Computed values

When TiMoTe₄ (Pm) is calculated with r2SCAN+D4, the E_f is -0.5 eV atom⁻¹.
When AuHf₃₀SbC₁₅TeBr₂₈ (Cm) is calculated with r²SCAN, the cell volume per atom is 24 A^3/atom.
When SrPd₃Se₄ (Pm3̄n) is calculated with r²SCAN, the density is 6.79 g/cc, the energy relative to competing phases is 68 meV/atom, the cohesive energy per atom is 3.84 eV atom⁻¹ and the N(E_F) is 0.06 per eV per atom.
When the (010) Ru₅Si₄ surface (Pnma) is calculated with r²SCAN, the γ_surf is 2.1 J m⁻².
When Ca₇N₁₀ (C2/m) is calculated with r²SCAN, the computed energy gap is 0.2 eV.
When Mg₂₇Te₁₆Se₇S₄ (R3m) is calculated with r2SCAN+rVV10, the E_f is -1.2 eV atom⁻¹.
We ran r2SCAN+rVV10 on the (011̄3) LuCdAsSe surface (P3m1) and found that its γ_surf is 0.7 J m⁻².
We ran HSE06 with spin-orbit coupling on Zn₃BePoTe₃ (R3m) and found that its computed energy gap is 1.0 eV.
We ran r²SCAN on K2NiF4-type Pr₂NiO₄ and found that its G-modulus is 83 GPa and its Young's modulus (Y) is 213 GPa.
When LiSb(BO₃)₂ (R3̄) is calculated with HSE, the computed smallest direct gap is 6.03 eV, the density is 4.22 g/cc and the energy relative to competing phases is 16 meV/atom.
When LiCa₃YMg₃SeS₇ (Cm) is calculated with DD-r2SCANH with spin-orbit coupling, the computed energy gap is 3.9 eV.
When Ti₂Ru₈AlSi₅ (P4/mmm) is calculated with r²SCAN, the density is 8.66 g/cc, the energy relative to competing phases is 22 meV/atom, the cohesive energy per atom is 6.25 eV atom⁻¹ and the N(E_F) is 0.26 per eV per atom.
When KNa₃Ga₄O₈ (P4̄) is calculated with HSE, the computed energy gap is 4.5 eV.
We ran a hybrid's calculation of manganese's light (HSE06 ΔSCF on r2SCAN+U's structure, scaled to measurement) on Sr₂CaWO₆ (P2₁/c) and found that its Mn²⁺ emission energy is 1.89 eV.
We ran r²SCAN on the (111̄) Cu₁₆Mg₈RuSi₇Se₂₄S₈ surface (Cm) and found that its γ_surf is 0.5 J m⁻².
We ran r²SCAN on Zn₆Si₅O₁₆ (I4̄3m) and found that its magnetic moment per atom is 0.0 μB per atom.
When K₂Li₆HfTe₆ (R3̄) is calculated with r2SCAN+rVV10, the magnetic moment per atom is 0.0 μB per atom.
We ran r²SCAN on Ta₃Ru₈Al₇ (Cmmm) and found that its density is 9.96 g/cc and its energy relative to competing phases is -1 meV/atom.
When the (001) Co₂Th₃N₅ surface (Immm) is calculated with r²SCAN, the adsorption energy of the undissociated H₂ molecule with the r²SCAN meta-GGA is -0.08 eV.
When the (0001) surface of Ti3O (P-31c) is calculated with r2SCAN+rVV10, the γ_surf is 2.2 J m⁻².
We ran r²SCAN on DyMgCu₄ (F4̄3m) and found that its cell volume per atom is 15 A^3/atom.
When RbK₃Lu₃HfO₇N (Pmn2₁) is calculated with r2SCAN+rVV10, the E_f is -2.8 eV atom⁻¹.
We ran HSE on Y4Si2O7S3 (I41/amd) and found that its computed smallest direct gap is 3.53 eV. When it is measured, the band gap is 3.6 eV (approximate).
We ran BEEF-vdW, on RPBE's structures on the (001) surface of MgPt5Ag2 (P2/m) (slab: large) and found that its adsorption energy ΔE_ads of H₂O calculated with the BEEF-vdW functional is -0.15 eV, its adsorption energy ΔE_ads of NH₃ calculated with the BEEF-vdW functional is -0.63 eV and its H₂O adsorption energy minus NH₃ adsorption energy using the BEEF-vdW functional is 0.48 eV.